Calculated properties

tetragonal PtCu6Zn (P4/mmm, No. 123), neutral Pt-on-Cu antisite (Pt_Cu) (site 1 of 2), 32 atoms per supercell by r2SCAN => electronic DOS in a window of about ±0.4 eV centered on the Fermi energy 0.288 states/eV per atom
trigonal La2Pt2SbP (P3m1, No. 156), neutral Sb vacancy (V_Sb), 24 atoms per supercell by LDA => electronic DOS in a window of about ±0.4 eV centered on the Fermi energy 0.491 states/eV per atom
tetragonal Ni2AuIn (P4/mmm, No. 123) by r²SCAN+rVV10 (remark: doubtful: the average over energy may be far from the value at the Fermi level itself, and can even change the other way) => electronic DOS in a window of about ±0.4 eV centered on the Fermi energy 0.540 states/eV per atom
Pt4SSe7 (P3m1), P substituting for Se (site 1 of 7), 1 in 21 by HSE06+D3(BJ) => electronic DOS in a window of about ±0.4 eV centered on the Fermi energy 0.118 states/eV per atom
tetragonal Ca6VO8 (I4/mmm, No. 139), neutral interstitial Ca (Ca_i), 30 atoms per supercell by optB88-vdW+SOC (remark: doubtful: the average over energy may be far from the value at the Fermi level itself, and can even change the other way) => electronic DOS in a window of about ±0.4 eV centered on the Fermi energy 0.183 states/eV per atom
tetragonal Sr3CaZn2 (P4/mmm, No. 123), neutral Sr vacancy (V_Sr) (14-fold site), 24 atoms per supercell by HSE06 => electronic DOS in a window of about ±0.4 eV centered on the Fermi energy 0.777 states/eV per atom
Fe2Co3Pd3 (P-4m2), Ru substituting for Co (next to 2 Co, 4 Fe and 6 Pd), 1 in 12 by r2SCAN => electronic DOS in a window of about ±0.4 eV centered on the Fermi energy 0.650 states/eV per atom, spin polarization near the Fermi level -54.23 %, total spin magnetic moment of the cell 50.72 μ_B, highest spin moment of any atom 3.359 μ_B
orthorhombic Sr2Fe3O3Se2 (Pbam, No. 55) by PBEsol => electronic DOS in a window of about ±0.4 eV centered on the Fermi energy 0.541 states/eV per atom, spin polarization near the Fermi level -47.06 %, highest spin moment of any atom 3.117 μ_B [experiment: ordered moment = 3.38 μB (for Fe, 20 K, neutron powder diffraction)]
FeSi2 (P4/mmm) by HSE12 => electronic DOS in a window of about ±0.4 eV centered on the Fermi energy 0.247 states/eV per atom
orthorhombic Ni4AlGe (Pmc21, No. 26), neutral Al-on-Ge antisite (Al_Ge), 24 atoms per supercell by HSE06 => electronic DOS in a window of about ±0.4 eV centered on the Fermi energy 0.332 states/eV per atom
rhombohedral TaMoS3Se (R3m, No. 160), neutral Se-on-S antisite (Se_S) (site 2 of 3), 24 atoms per supercell by vdW-DF-C09 (remark: doubtful: the cells may differ in a second way, such as a distortion that only some of them made, so their differences needn't come from the stated change) => electronic DOS in a window of about ±0.4 eV centered on the Fermi energy 0.353 states/eV per atom
ScCo2In (P4/mmm) by LDA => electronic DOS in a window of about ±0.4 eV centered on the Fermi energy 0.555 states/eV per atom